Computed values

η-TiNi3
functional: DFT-r2SCAN
isotropic shear modulus: 109 GPa
isotropic Young's modulus: 279 GPa
isotropic Poisson's ratio: 0.283
elastic constant C11: 372 GPa
elastic constant C12: 147 GPa
elastic constant C13: 121 GPa

eitelite Na2Mg(CO3)2
functional: r2SCANh
computed band gap: 6.34 eV

hcp Lu
functional: vdW-DF-cx
volume: 27.6 Å³ per atom
experiment: volume = 29.50 Å³/atom (diffraction)

gamma-CuI [F-43m]
functional: rVV10
TO phonon at Γ: 124 cm⁻¹
experiment: zone-centre TO phonon = 16.5 meV

A15 V3Si [Pm-3n]
functional: MACE-MPA-0 (a learned potential that was trained on PBE), at its own relaxed structure and not DFT's
energy of formation: -0.46 eV per atom
experiment: formation enthalpy = -37 kcal/mol (A15, 298 K)

cubic RuSe2, on the r2SCAN structure
functional: DFT-HSE06
computed least direct gap: 1.40 eV

alpha-Bi2O2(SeO3) [Aem2]
functional: revPBE+D3
electronic permittivity: 5.19

cubic Zr3N4
functional: DFT-PBE
volume: 11.1 Å³ per atom
experiment: volume = 10.94 Å³/atom (diffraction)

scheelite-type CaMoO4 [I41/a]
functional: DFT (LDA)
computed least direct gap: 3.35 eV
experiment: band gap = 3.87 eV (powder, optical band gap)

zinc-blende InP [F-43m]
functional: DFT-r2SCAN
isotropic shear modulus: 34.3 GPa
isotropic Young's modulus: 88.3 GPa
isotropic Poisson's ratio: 0.285
elastic constant C11: 98.1 GPa
elastic constant C12: 53.5 GPa
elastic constant C13: 53.5 GPa
experiment: shear modulus = 33 GPa, Young's modulus = 93.8 GPa (zincblende, isotropic polycrystal average), Poisson's ratio = 0.36, C11 = 102.2 GPa (zinc blende, 300 K), C12 = 57.6 GPa (cubic ZnS structure)

chalcopyrite AgInSe2 [I-42d]
functional: DFT-r2SCAN
volume: 28.1 Å³ per atom
experiment: volume = 27.00 Å³/atom (diffraction)

KSi2P3 [C2/c]
functional: revPBE
lattice constant a: 10.289 Å
lattice constant b: 10.288 Å
lattice constant c: 21.703 Å
cell angle β: 96.80 degrees

Eu2O2(SO4) [C2/c]
functional: B3LYP
lattice constant a: 13.974 Å
lattice constant b: 4.217 Å
lattice constant c: 8.190 Å
cell angle β: 107.48 degrees

A15 Nb3Au
functional: DFT-r2SCAN
volume: 17.8 Å³ per atom
experiment: volume = 17.66 Å³/atom (diffraction)

braunite (Mn7SiO12)
functional: DFT-PBEsol
isotropic shear modulus: 70.2 GPa
isotropic Young's modulus: 186 GPa
isotropic Poisson's ratio: 0.327

Sr [Fm-3m]
functional: DFT-r2SCAN
isotropic shear modulus: 4.47 GPa
isotropic Young's modulus: 11.9 GPa
isotropic Poisson's ratio: 0.331
elastic constant C11: 14.5 GPa
elastic constant C12: 10.3 GPa
elastic constant C13: 10.3 GPa
experiment: shear modulus = 6.03 GPa (α (A1), 298 K), Young's modulus = 15.69 GPa (fcc), Poisson's ratio = 0.28 (fcc, polycrystal, derived from measured elastic moduli), C11 = 14.7 GPa (single crystal, 298 K), C12 = 9.9 GPa (single crystal, 298 K)

bcc Mo
functional: revTPSS
lattice constant a: 3.138 Å
experiment: a = 3.14 Å (bcc, 298 K)

rhombohedral CsGeBr3
functional: AM05
energy of formation: -1.10 eV per atom

EuF3 [Pnma]
functional: revPBE
remark: it relaxed far from the starting structure
net moment: 1.50 μB per atom

CsLaP4O12 [P21]
functional: DFT-HSE06
computed band gap: 7.15 eV

Cr3C2 [Pnma]
functional: r2SCAN+D3
elastic constant C33: 432 GPa
elastic constant C44: 216 GPa
elastic constant C66: 230 GPa

rhodochrosite (MnCO3) [R-3c]
functional: vdW-DF-cx, Reuss's bound, as under hydrostatic pressure
bulk modulus: 100 GPa
experiment: bulk modulus = 114 GPa (rhodochrosite)

NbFeSb [F-43m]
functional: BLYP
lattice constant a: 6.048 Å
experiment: a = 5.95 Å (half-Heusler)

CaZn2N2 [P-3m1]
functional: rev-vdW-DF2
volume: 12.3 Å³ per atom